Calculated properties

HSE gives Na2 Ni1 O4 Pd1 (P2/m) (parallel magnetic moments) a magnetic moment of 0.25 Bohr magnetons per atom. WC gives Fe1 Pd3 (Pmmn) (spin spiral with a rotation angle of 90°) a magnetic moment of 0.00 Bohr magnetons per atom. When Fe1 Pd3 (Cu3Au type, Pm-3m) is measured, the saturation moment per atom is 1 μB (approximate value). BEEF-vdW predicts that Fe3 La1 Ta2 (P4/mmm) (FM) has a magnetic moment of 0.00 Bohr magnetons per atom. r²SCAN gives Ga1 Gd1 Pd1 (P-62m) a magnetic moment of 2.46 Bohr magnetons per atom. GGA-PBEsol gives Cr1 Hf1 N4 Ti2 (Cmmm) (+1% uniaxial deformation along [010], cell otherwise fixed) a magnetic moment of 0.13 Bohr magnetons per atom. OFR2 predicts that Mn1 Pd8 (I4/mmm) (FM) has a magnetic moment of 0.62 Bohr magnetons per atom. LDA gives 1T-VTe2 (under uniaxial strain of +0.5% in the [0001] direction) a magnetic moment of 0.16 Bohr magnetons per atom. HSE predicts that Co3 Mo1 Ru6 (P3m1) ((10-10) biaxial strain, ε∥ = +3%, ε⊥ = 0) has a magnetic moment of 0.69 Bohr magnetons per atom. LDA predicts that TiFe4Ir (F-43m) (spins up-up-down-down) has a magnetic moment of 0.00 Bohr magnetons per atom. rev-vdW-DF2 gives Re1 S4 Ti1 (P-3m1) (under an applied pressure of 4 GPa) a magnetic moment of 0.07 Bohr magnetons per atom. revTPSS gives Fe2 Se2 Tl1 (I4/mmm) a magnetic moment of 1.15 Bohr magnetons per atom. r²SCAN gives Mn5 Pt1 (Cmmm) a magnetic moment of 0.00 Bohr magnetons per atom. LDA predicts that Fe1 Ni1 Pd2 (P2/m) has a magnetic moment of 1.07 Bohr magnetons per atom. r²SCAN predicts that Cr5 Fe3 Mn3 Si5 (R3m) ((0001) biaxial strain, ε∥ = +3%, ε⊥ = 0) (remark: doubtful) has a magnetic moment of 1.43 Bohr magnetons per atom. HSE gives Cu4 Gd1 Sc1 (Pmma) a magnetic moment of 1.24 Bohr magnetons per atom. r²SCAN gives Sr2CoPd3Ga4 (P-4m2) a magnetic moment of 0.15 Bohr magnetons per atom. revTPSS gives Cd1 I4 V1 (C2/m) a magnetic moment of 0.50 Bohr magnetons per atom. r2SCAN+rVV10 predicts that Cu1 Pd1 S6 Sn2 (Cm) has a magnetic moment of 0.10 Bohr magnetons per atom. HSE predicts that AgCrP2S6 (P2/c) (+2.4% uniaxial strain along [001], other dimensions held) (remark: not the ground state) has a magnetic moment of 0.30 Bohr magnetons per atom. HSE gives Ca1 Fe2 O5 Y1 (P4/mmm) (in the BaYFe2O5 lattice) a magnetic moment of 1.00 Bohr magnetons per atom. r²SCAN gives Mn1 Pt6 Sc4 Ti1 (P-3m1) (in the Sc4TiMnNi6 lattice) a magnetic moment of 0.27 Bohr magnetons per atom. WC gives F6 Ni1 Sr2 (P-3m1) a magnetic moment of 0.22 Bohr magnetons per atom. GAM predicts that Cl1 Eu2 H3 (P-3m1) ((0001) plane strained biaxially by +0.8%) has a magnetic moment of 2.33 Bohr magnetons per atom. rVV10 predicts that Al4 Co3 Ni1 (P3m1) has a magnetic moment of 0.45 Bohr magnetons per atom. GGA-PBEsol predicts that PbCuTiH6 (F-43m) has a magnetic moment of 0.07 Bohr magnetons per atom. GGA-PBEsol gives Mn4 Sc1 Ti1 (P4/mmm) a magnetic moment of 0.23 Bohr magnetons per atom. r²SCAN gives Co2 Ni2 Pd1 Pt5 (P2/m) (under uniaxial strain of +1% in the [100] direction) a magnetic moment of 0.80 Bohr magnetons per atom. r²SCAN gives D022 VPt3 (I4/mmm) a magnetic moment of 0.26 Bohr magnetons per atom. In the lab, it shows a saturation moment per atom of 0.025 μB (4.2 K, high-field magnetization to 150 kOe). GGA-PBEsol gives Br2 Cl4 Cs1 Mn1 Rb1 (I-4m2) (in the CsKMnCl4Br2 lattice) a magnetic moment of 0.33 Bohr magnetons per atom. HSE03 predicts that Co1 Fe2 Ge1 (P4/mmm) has a magnetic moment of 2.01 Bohr magnetons per atom. In experiments on Co1 Fe2 Ge1 (F-43m), the saturation moment per atom is 1.25 μB (polycrystal, 5 K, SQUID magnetometry at 5 T). GGA-PBEsol predicts that WCo7 (Fm-3m) has a magnetic moment of 0.96 Bohr magnetons per atom. r²SCAN predicts that Ga5 Ni1 U1 (P4/mmm) (remark: not the ground state) has a magnetic moment of 0.32 Bohr magnetons per atom.